Formula; Space group; System; lab value; Method; Remark; Highest optical phonon frequency at Γ [cm⁻¹]
Mg₃PtGa₃Ge₂; P6̄2m; -; -; GGA-PBEsol; without LO-TO splitting; 234
h-boron nitride; P6₃/mmc; [112̄0], [11̄00] shear strain component = +4.5%; unstrained BN (hexagonal, AA' stacking, P63/mmc): highest zone-centre phonon = 1366 cm⁻¹ (Raman spectroscopy); rVV10; without LO-TO splitting; 1351
Ba₂Mn₂FeCoP₄; C222; under an applied pressure of 6 GPa; -; r²SCAN; without LO-TO splitting; 455
ordered Mg₀.₂₅Hg₀.₇₅S₀.₂₅Se₀.₅Te₀.₂₅; Cm; ε_biax = +2.4% in the (100) plane; -; SevenNet-l3i5+D3(BJ) (machine-learned potential); without LO-TO splitting; 296
phenacite-type germanium nitride; -; -; Ge3N4 (Fd-3m): highest zone-centre phonon = 856 cm⁻¹ (powder, Raman spectroscopy); GGA-PBEsol; without LO-TO splitting; 890
OsP4; C2221; -; -; GGA-PBEsol; without LO-TO splitting; 536
BaGa₂Sb; P4mm; -; -; HISS; without LO-TO splitting; 172
AgCu₂Bi; Pmmn; -; -; PET-OMat-S (machine-learned potential); without LO-TO splitting; 188
In₂AlBAs₄; Amm2; under biaxial strain of +2.25% in the (001) plane, other dimensions fixed; -; r²SCAN; without LO-TO splitting; 491
Cd2STe; Pmn21; at 1.5 GPa; -; Stillinger-Weber (force field); without LO-TO splitting; 367
Mo5Pt; Cmmm; on the lattice of V5Pt; -; HSE; without LO-TO splitting; 331
RbLiTeCl₆; P312; -; -; PBEsol+D3; "doubtful: it relaxed to a cell whose proportions differ from the given one's by over 8%; without LO-TO splitting"; 332
MgYSn₂; I4/mmm; -; -; PET-OMat-S (machine-learned potential); without LO-TO splitting; 217
MgTe; P42/mnm; at 4 GPa; -; LDA; without LO-TO splitting; 198
HgZn5S4Te2; R3; +1.5% shear strain between [11-20] and [0001]; -; GGA-PBEsol; without LO-TO splitting; 316
YPd2Al; P63/mmc; +3.38% shear strain between [11-20] and [1-100]; -; r²SCAN; without LO-TO splitting; 300
Li₂CuBi; Cmcm; -; -; r²SCAN; without LO-TO splitting; 344
c-boron phosphide; -; uniaxially strained by +2% along [110]; unstrained BP (zinc blende, F-43m): highest zone-centre phonon = 794 cm⁻¹ (300 K, Raman scattering); r2SCAN+D3(BJ)-ATM; without LO-TO splitting; 825
ordered CsLaZn₀.₅Cd₀.₅Se₃; Amm2; -; -; r²SCAN; without LO-TO splitting; 228
Nb₅Ag; P4/mmm; same cell size and shape as Nb₅Cu; -; GGA-PBEsol; without LO-TO splitting; 248
Mg₂CaBN₃; P6₃/mmc; -; -; SOGGA; without LO-TO splitting; 1719
KSrSb; P6₃/mmc; -; -; PET-OMAD-S (machine-learned potential); without LO-TO splitting; 144
CoSn₂ (cobalt distannide); I4/mcm; uniaxial ε_[110] = +3%, ε_⊥ = 0; -; r²SCAN; without LO-TO splitting; 214
BaAl₂AgGe; I4mm; -; -; GGA-PBEsol; without LO-TO splitting; 274